Calculated properties

WC gives cubic GaSb (shear strain of +0.75% between the [110] and [001] directions) a calculated band gap of 0.00 eV. Experiment gives unstrained GaSb (F-43m) a band gap of 0.8 eV (80 K, optical absorption edge). PET-OMat-S (machine-learned potential) gives monoclinic Pt5Ga [P2/m] a volume of 15.4 Å³ per atom. r2SCAN meta-GGA predicts that tetragonal Cs2O8IBr [I-4m2] (biaxial ε_∥ = +1.5%, (001) plane) has a strain normal to the (001) plane of -1.046 %. HSE06 hybrid DFT gives orthorhombic SrSc2O4 [Ama2] (biaxial ε_∥ = -0.5%, (010) plane) a calculated smallest direct gap of 5.030 eV.